Computed values

According to PBEsol, Zr2AlC MAX phase (space group P63/mmc) has a bulk modulus of 133 GPa.

At the r²SCAN+rVV10, against HSE06's band edges level, a platinum-on-silver substitution (Pt_Ag) in HgAg₂SiTe₄ (space group #121) shows a defect's donor level, below the conduction-band bottom of 0.44 eV, a defect's acceptor level, above the valence-band top of 0.60 eV, a defect's deepest level, from the nearer band edge of 0.24 eV, a peak of the defect's emission of 0.34 eV and a defect's classical barrier to capture of 0.28 eV.

At the r²SCAN level, Cr₂Sm₂C₃ (space group #12) shows a density of 7.40 g/cm³, an energy above competing phases of 10 meV/atom and a states at Fermi level of 0.49 per eV per atom.

At the r²SCAN level, NiCaF₆ (space group #148) shows a net moment of 0.00 μB per atom.

According to HSE06, AlCdCuS₃ (space group #20) has an energy of formation of -0.90 eV per atom.

According to r²SCAN, AlTa₈ (space group #148) has a calculated band gap of 0.00 eV.

At the r²SCAN+rVV10 level, ZnSr₃Ba₄ (space group #8) shows a volume of 54.5 Å³ per atom.

According to r²SCAN, Al₄Pa (space group #74) has a shear modulus of 60 GPa and a Young's modulus of 149 GPa.

According to r²SCAN, K2S2O6 (space group P321) has a density of 2.29 g/cm³, an energy above competing phases of 26 meV/atom and a cohesive energy of 4.22 eV/atom. Experimentally, K2S2O6 (P321) has a density of 2.27 g/cm³ (hexagonal).

At the r²SCAN+rVV10 level, Sc₂GeS (space group #166) shows a net moment of 0.00 μB per atom.

At the r²SCAN level, a (110)-oriented surface of SnHf₃O₈ (space group #1) (on: cation) (remark: with the H2O split) shows an adsorption energy of H2O on a metal or metalloid ion of -2.04 eV.

At the DD-RSH-CAM with spin-orbit coupling level, HgRb₆S₄ (space group #186) shows a calculated band gap of 3.66 eV.

At the a Pourbaix diagram (r²SCAN, with tabulated energies of ions and oxides) level, Lu₂Ge₂O₇ (space group #12) (pH: 7) shows a driving force to decompose in water at pH 7 and 1.23 V of 0.03 eV per atom, a share of its atoms other than O and H that dissolve or leave as gas at pH 7 and 1.23 V of 100 % and a volume of the solids with oxygen that it turns into at pH 7 and 1.23 V, over its own of 0.0.

At the r²SCAN level, Zr3N (space group P6322) shows a net moment of 0.00 μB per atom.

According to r²SCAN+rVV10, SnBaS₃ (space group #62) has an energy of formation of -1.37 eV per atom.

According to HSE06, CaBi₂O₇B₂ (space group #62) has a calculated band gap of 4.52 eV.

At the r²SCAN level, Hf12Zn12N4Cl (space group R3m) (no spin) shows a density of 11.29 g/cm³, a cohesive energy of 4.71 eV/atom and a states at Fermi level of 0.471 per eV per atom.

According to HSE06, SnTi₂O₆ (space group #58) has a calculated band gap of 3.48 eV.

According to r²SCAN, GaCrCo₂ Heusler alloy has a volume of 11.4 Å³ per atom. Experimentally, it has a volume of 12.23 Å³/atom (diffraction).

According to r²SCAN, Cu₂AgAsS₄ (space group #31) has a net moment of 0.00 μB per atom.

According to r²SCAN, a (0001)-oriented surface of Rh₆SrB₄ (space group #191) (remark: on (0001), next to Rh) has a barrier to splitting gaseous CH4 in r2SCAN of 0.169 eV, a barrier to splitting adsorbed CH4 in r2SCAN of 0.64 eV, a transition-state energy for splitting CH4 in r2SCAN of 0.17 eV and an energy of CH4's fragments side by side in r2SCAN of -0.20 eV.

According to r²SCAN, a (111)-oriented surface of Ba₂TlSbO₆ (space group #225) (remark: may be polar) has a surface energy of 1.30 J/m².

At the r²SCAN+rVV10, against HSE06's band edges level, a gallium-on-carbon substitution (Ga_C) in C₆O₂F₄ (space group #14) shows a defect's donor level, below the conduction-band bottom of 1.78 eV and a defect's deepest level, from the nearer band edge of 0.95 eV.

According to the study of doping limits (r²SCAN, against HSE06's band edges), Ca3VN3 (space group Cmcm) has a p-type doping limit above the valence-band top of -0.08 eV and a n-type doping limit below the conduction-band bottom of -0.52 eV.